Formula	Space group	System	Functional	Remark	Result	lab value
MgHg3S4	#160	-	PBE0-1/3	-	calculated minimum vertical band gap 2.154 eV	-
BeCu2SnSe4	Ama2	-	LDA	doubtful: it includes the strain energy of another functional's geometry	E − E(I-4 ordering) 69.63 meV per atom	-
hexagonal WC	P-6m2	-	PBEsol+SOC	-	DOS near E_F (about ±0.2 eV) 0.154 states/eV per atom	-
Al7PAs2Sb4	#160	fixed Ga7PAs2Sb4 cell	HSE	-	calculated electronic band gap 1.06 eV	-
Tl2TeCl4I2	#87	-	r²SCAN	-	elastic constant C13 10.77 GPa; elastic constant C33 28.51 GPa; elastic constant C44 7.29 GPa; Poisson's ratio ν_H in the Hill approximation 0.296; longitudinal sound speed in the polycrystalline material 2.091 km/s; isotropic aggregate V_S 1.125 km/s	-
Mg2CdBr6	C2/m	-	rev-vdW-DF2	doubtful	hole effective mass m_h* harmonically averaged over directions 1.609 m₀	-
AlB5N5Sb	#187	-	LDA	-	calculated electronic band gap 0.00 eV	-
MgBe3Se4	#215	under biaxial strain of +1.5% in the (001) plane	GGA-PBEsol	-	electron effective mass m* 0.43 m₀	-
HfTi2O6	C2/m	-	GGA-PBEsol	-	cell volume per atom 11.3 Å^3/atom	-
KNaBa2Br6	R3	-	GGA-PBEsol	-	calculated electronic band gap 4.49 eV	-
Mg2ScNi9	#166	under biaxial strain of -1% in the (0001) plane	GGA-PBEsol	-	DOS near E_F (about ±0.4 eV) 1.032 states/eV per atom; spin polarization P close to the Fermi level -6.65 %; maximum atom-resolved spin moment 0.094 μ_B; strain energy per atom 2.684 meV per atom; average in-plane stress (σ_xx + σ_yy)/2 (tensile > 0) -3.198 GPa	-
8H-silicon carbide	-	(11-20) in-plane biaxial strain of -2.4%, no out-of-plane cell relaxation	TASK	-	hole effective mass m_h* harmonically averaged over directions 0.542 m₀	unstrained SiC (6H, P63mc): hole mass 1 m_e
Sr2RhZnN	#123	-	MACE-MPA-0 (machine-learned potential)	without LO-TO splitting	highest-frequency Γ mode without LO–TO splitting 489 cm⁻¹	-
carbon ditelluride	#60	under an applied pressure of 0.5 GPa	rVV10	-	cell volume per atom 32.2 Å^3/atom	-
Hf2ZrSiC4	#156	P3m1 chemical order, 40% hetero-pairs	RS-DDH+SOC	-	calculated electronic band gap 1.56 eV	-
M'-lutetium tantalate	-	under biaxial strain of -1% in the (100) plane	r²SCAN	-	cell parameter a 5.098 Å; unit cell dimension b 5.369 Å; c-axis length 5.199 Å; calculated density 9.855 g/cm3; average nearest-neighbor distance ⟨d_NN⟩ 1.968 Å; shortest Lu–neighbor distance in the first coordination shell 2.243 Å	LuTaO4 (M'-type fergusonite, P2/a, P2/c): a = 5.237, b = 5.424, c = 5.058 Å (ceramic, P2/a setting, powder XRD, on the paper's own axes); unstrained LuTaO4 (phase not stated): density 9.75 g/cm³